In the lab, Ca3Cu2Zn2P4 (P-3m1) shows a volume of 18.71 Å³/atom (diffraction). Within MN15, Ca3Cu2Zn2P4 (P-3m1, No. 164) is found to have a V/N of 18.8 A^3/atom.